Computed values

A15 W, Si_W center (12-fold site), 1 in 32
functional: vdW-DF3-opt2
density of states within about 0.4 eV of the Fermi level: 0.502 states/eV per atom

L12 GaFe3
functional: HSE06
density of states within about 0.4 eV of the Fermi level: 0.410 states/eV per atom
spin polarisation near the Fermi level: -37.58 %
largest spin moment on one atom: 2.825 μB
observed: GaFe3 (Fm-3m): ordered moment 1.7 μB (for Fe)

tetragonal Al3Cu2Pt3 (P4mm, tetragonal), Al_Cu^{0} center (next to 8 Al and 4 Pt), 32-atom cell
functional: TM
density of states within about 0.4 eV of the Fermi level: 0.376 states/eV per atom

Pd3Ge (I4/mcm), neutral Pd vacancy (12-fold site), 32-atom cell
functional: r²SCAN
density of states within about 0.4 eV of the Fermi level: 0.321 states/eV per atom

orthorhombic CdCu2GeSe2Te2 (Fmm2, orthorhombic)
functional: OFR2
density of states within about 0.4 eV of the Fermi level: 0.136 states/eV per atom

tetragonal ZnRh5Sc2B2 (P4/mbm, tetragonal), Ga_B center, 1 in 8
functional: PBEsol
density of states within about 0.4 eV of the Fermi level: 0.375 states/eV per atom

cubic AuZr3N (Pm-3m, cubic)
functional: r²SCAN
density of states within about 0.4 eV of the Fermi level: 0.627 states/eV per atom
shear modulus (Hill average): 81.76 GPa
Young's modulus (Hill average): 211.3 GPa
elastic constant C11: 316.3 GPa
elastic constant C12: 96.29 GPa
elastic constant C44: 66.93 GPa

C15 TiCo2 (Fd-3m)
functional: N12
density of states within about 0.4 eV of the Fermi level: 1.431 states/eV per atom

monoclinic Ti7ScAs8 (Cm, monoclinic)
functional: BEEF-vdW
density of states within about 0.4 eV of the Fermi level: 0.560 states/eV per atom

cubic AlCr6P (Pm-3, cubic), V_Al^{0} center, 32-atom cell
functional: BEEF-vdW
density of states within about 0.4 eV of the Fermi level: 0.737 states/eV per atom

tetragonal Ga5ZnO8 (I-4m2, tetragonal), V_Ga^{0} center (6-fold site), 28-atom cell
functional: HSE06
density of states within about 0.4 eV of the Fermi level: 0.248 states/eV per atom

tetragonal In2Pt18Ti3Hf (I4mm, tetragonal)
functional: r²SCAN
density of states within about 0.4 eV of the Fermi level: 0.391 states/eV per atom
energy of mixing from Ti2Pt9In and Hf2Pt9In in the P4/mmm structure: 2.758 meV/atom

mitrofanovite Pt3Te4, Fe_Pt center (next to 3 Pt and 3 Te), 1 in 12
functional: r²SCAN
density of states within about 0.4 eV of the Fermi level: 0.331 states/eV per atom
spin polarisation near the Fermi level: -0.89 %
net spin moment of the cell: 2.953 μB
largest spin moment on one atom: 3.143 μB

monoclinic WAs2 (C2/m, monoclinic), Sb_As center (8-fold site), 1 in 24
functional: HSE06
density of states within about 0.4 eV of the Fermi level: 0.292 states/eV per atom

YCoIn5 (P4/mmm)
functional: HSEsol
density of states within about 0.4 eV of the Fermi level: 0.305 states/eV per atom

rhombohedral Ti3NbHfC5 (R3m, rhombohedral)
functional: r²SCAN
density of states within about 0.4 eV of the Fermi level: 0.207 states/eV per atom